When Ge2Si [I-4m2] (+3% shear strain between [001] and [110]) is calculated with r²SCAN, the energy relative to the unstrained cell is 4.482 meV/atom and the shear stress is 2.210 GPa.

We ran GAM on NaNO₂ [C2] (remark: without LO-TO splitting) and found that its top optical phonon is 1393 cm-1. When NaNO2 (Imm2) is measured, the highest zone-centre phonon is 1327 cm⁻¹ (powder, Raman).

When RhCuAl2 [P63mc] is calculated with MACE-MPA-0 (machine-learned potential), the bulk modulus is 141 GPa.

When CuInSiGeO6 [R3] is calculated with r²SCAN, the energy of formation is -1.70 eV/atom.

We ran HSE on Ti₃MoIr₂ [Cmmm] (+1% biaxial strain in the (001) plane, other dimensions held) and found that its density of states within about 0.2 eV of the Fermi level is 0.173 states/eV per atom, its energy relative to the unstrained cell is 5.310 meV/atom and its mean in-plane stress, positive in tension is 5.623 GPa.

We ran GGA-PBEsol on Sc₃Si₂ [P4/mbm] and found that its resistivity from phonons at 300 K (in the basal plane) is 46.20 μΩ cm, its resistivity from phonons at 300 K (along c) is 127.7 μΩ cm, its electron-phonon coupling constant λ is 0.384 and its electrons' mean free path at 300 K is 2.980 nm.

We ran DFT-LDA on ordered Mg₀.₅Zn₀.₅O [P4/mmm] (-0.5% uniaxial strain along [110]) and found that its energy relative to the unstrained cell is 0.186 meV/atom and its uniaxial stress, positive in tension is -1.146 GPa.

We ran HSE on ZnBiP [I2₁2₁2₁] and found that its bulk modulus is 43 GPa.

We ran PET-OMAD-S (machine-learned potential) on InTe [Fm-3m] and found that its bulk modulus is 45 GPa. Experiment gives it a bulk modulus of 69.7 GPa (6-coordinate).

When Ga₂AlAs₃ [I4̄m2] is calculated with GGA-PBEsol, the volume is 22.8 Å³/atom.

We ran HSE06+D3(BJ) on CdSn₃O₄ [Amm2] (+2% biaxial strain in the (001) plane, other dimensions held) and found that its lowest optical phonon at the zone centre (negative if imaginary) is 77.12 cm⁻¹.

We ran TPSS on ScZn2Ga [P4/mmm] and found that its density of states within about 0.2 eV of the Fermi level is 0.565 states/eV per atom and its mean Fermi velocity is 5.845 10⁵ m/s.

We ran PBE0 on MgLaAgP₂ [P3m1] (on the lattice of MgLaAuP2) and found that its calculated band gap is 1.87 eV.

When GaS [R3̄m] (+1.5% shear strain between [11-20] and [0001]) is calculated with DFT-LDA, the lowest optical phonon at the zone centre (negative if imaginary) is 72.38 cm⁻¹.

When Ru₂NiPtO₈ [Immm] is calculated with PET-OMat-S (machine-learned potential), the shear modulus (Hill average) is 91.98 GPa, the Young's modulus (Hill average) is 239.8 GPa, the Poisson's ratio (Hill average) is 0.304, the longitudinal speed of sound in a polycrystal is 6.593 km/s, the transverse speed of sound in a polycrystal is 3.500 km/s and the elastic Debye temperature is 527.5 K.

When LaY₃O₈ [Cm] is calculated with GGA-PBEsol, the calculated band gap is 2.33 eV.